DFT results

## hexagonal perovskite cesium magnesium chloride, -3.6% biaxial strain in the (0001) plane
PBE results
calculated bandgap: 5.29 eV
observed: unstrained CsMgCl3 (P63/mmc): band gap = 8.5 eV